Formula	Space group	System	Functional	Remark	Result	experimental value
ordered Zr0.5Ti0.5O2	No. 65	-	DFT-r2SCAN	-	calculated smallest direct gap 2.706 eV	Zr0.5Ti0.5O2 (alloy, Pbcn): band gap = 3.65 eV (diffuse reflectance at room temperature)
ZB GaAs	-	+0.8% uniaxial strain along [110]	PBE+D3(BJ)	-	cell volume per atom 23.3 Å³ per atom	unstrained GaAs (F-43m): volume = 22.59 Å³/atom (diffraction)
TaNbTiN3	No. 187	+1% uniaxial strain along [11-20]	DFT-PBE	-	density of states within about 0.4 eV of the Fermi energy 0.366 states/eV per atom; energy relative to the unstrained structure 1.587 meV atom⁻¹; uniaxial stress σ (positive in tension) 4.869 GPa	-
MoReTe4	No. 187	-	DFT-PBE	doubtful: it includes the strain energy of another functional's geometry	ΔEf 0.01 eV atom⁻¹	-
RuCo	No. 166	+3.6% shear strain between [11-20] and [1-100]	WC	not the ground state	density of states within about 0.2 eV of the Fermi energy 1.383 states/eV per atom; average band velocity magnitude at EF 4.040 10⁵ m/s; spin polarisation in the vicinity of the Fermi level -5.38 %; largest local magnetic moment (spin contribution) 0.871 μ_B	-
IrCu2	No. 164	-	PET-OMAD-S (machine-learned potential)	-	G_Hill 87.97 GPa; modulus of elasticity (Hill average) 231.8 GPa; elastic constant C11 385.3 GPa; elastic constant C12 167.8 GPa; elastic constant C13 120.0 GPa; elastic constant C33 334.4 GPa	-
CoGa2O4	Fd-3m	-	DFT-PBEsol	doubtful: it includes the strain energy of another functional's geometry	ΔEf -1.57 eV atom⁻¹	-
ReO3-type WO3	-	-	SevenNet-l3i5 (machine-learned potential)	-	cell volume per atom 14.4 Å³ per atom	WO3 (P21/c): volume = 13.22 Å³/atom (diffraction)
HfTi3NbN5	No. 160	-	DFT-PBE	-	cell volume per atom 10.3 Å³ per atom	-
orthorhombic GeS	Pnma	+3% biaxial strain in the (100) plane	rev-vdW-DF2	-	energy relative to the unstrained structure 10.37 meV atom⁻¹; mean in-plane stress σ∥ (positive = tensile) 2.474 GPa	-
Sr2Ta2O7	Fd-3m	on the lattice of Ca2Ta2O7	revPBE	-	average electron effective mass 0.71 m0	-
ordered In0.5Al0.5N	No. 156	+1% biaxial strain in the (0001) plane	PET-OMAD-S (machine-learned potential)	-	cell volume per atom 13.1 Å³ per atom	-